layered Li2MnO3, at 6 GPa by MACE-MPA-0+D3(BJ) (machine-learned potential) → atomic volume 8 Å3/atom; vs lab value: Li2MnO3 (C2/m) at ambient pressure: volume = 8.24 Å³/atom (diffraction)
SiO2 (space group P6_322), +2.4% biaxial strain in the (10-10) plane by GLLB-SC → calculated smallest valence-to-conduction band gap at the same k-point 9.699 eV; vs lab value: unstrained SiO2 (P42/mnm): optical gap = 8.75 eV (single crystal, 290 K, optical absorption threshold)
Cd3ZnS4 (space group P3m1) by DFT (LDA) → atomic volume 22 Å3/atom
GaBP2 (space group R3m), +0.5% uniaxial strain along [0001] by MACE-MPA-0 (machine-learned potential) → lowest Γ-point phonon frequency excluding acoustic modes (imaginary reported as negative) 118.9 cm⁻¹